First-principles data

At the SevenNet-l3i5 (machine-learned potential) level, BaAl2HfO6 (R32) (remark: without LO-TO splitting) shows a highest Γ-point phonon frequency of 723 cm⁻¹.

According to SevenNet-l3i5 (machine-learned potential), PbGe (P63mc) has a bulk modulus B_0 of 33 GPa.

According to DFT-r2SCAN, AuCu3-type YSn3 (Pm-3m) (-2.4% [111] uniaxial strain) (remark: doubtful) has a density of electronic states g(E) within roughly 0.2 eV on either side of the Fermi level of 0.463 states/eV per atom.

According to PBE0+D3(BJ), Nb2O5 (I4/mmm) has a calculated band gap of 3.1 eV. In experiments on Nb2O5 (U3O8 type), the band gap is 3.3 eV.

At the DFT-PBE level, Mg4SiGe (P4/mmm) (+3% uniaxial strain along [100]) (remark: without LO-TO splitting) shows a highest Γ-point phonon frequency of 326 cm⁻¹.

According to rev-vdW-DF2, AlB4N3As2 (Cm) has a hole effective mass (harmonic mean over directions) of 0.447 mₑ.

According to DFT (LDA), ZrTaTe4 (P-3m1) (+1.5% [11-20] uniaxial strain) has a mean atomic volume of 26 Å^3/atom.

At the DFT-PBE level, zincblende ZnS (P = 6 GPa) (remark: without LO-TO splitting) shows a highest Γ-point phonon frequency of 297 cm⁻¹. Experiment gives ZnS (F-43m) at ambient pressure a highest zone-centre phonon of 277.5 cm⁻¹ (16 K, Raman scattering).

At the DFT-PBEsol level, CaBaTi2O6 (P4mm) shows a wavenumber of the lowest-lying optical phonon at the Brillouin zone centre (negative if imaginary) of -93.45 cm⁻¹ and an average high-frequency dielectric constant of 6.200.

At the AM05 level, InGa3As4 (Cm) shows a calculated band gap of 0.0 eV. Experiment gives In0.25Ga0.75As (alloy, F-43m) a band gap of 1.18 eV (film, strained on GaAs, optical measurement).

According to PET-OMAD-S (machine-learned potential), HfTa5C6 (P-3m1) (remark: without LO-TO splitting) has a highest Γ-point phonon frequency of 700 cm⁻¹.

At the BLYP level, LiIrAu (Imma) (-3.6% [100] uniaxial strain) shows a density of electronic states g(E) within roughly 0.2 eV on either side of the Fermi level of 0.346 states/eV per atom.

According to SCAN, Hf3Zr2C5 (R-3m) has a density of electronic states g(E) within roughly 0.2 eV on either side of the Fermi level of 0.128 states/eV per atom.

According to DFT-PBEsol, a two-dimensional (2D) nanosheet of SnW3Se6Te2 has a mean distance to the closest neighbouring atom of 2.572 Å, a thickness between the outermost atoms of 3.651 Å, a cell parameter a of 6.786 Å, a unit cell dimension b of 12.37 Å and a Sn-site bond length averaged over the 6 nearest neighbours of 2.789 Å.

At the RPBE level, HfTiO4 (I-4m2) shows a calculated E_g (direct) of 2.452 eV.

According to DFT-PBE, L12 LuAl3 (remark: doubtful) has an average band velocity magnitude at E_F of 6.906 10⁵ m/s.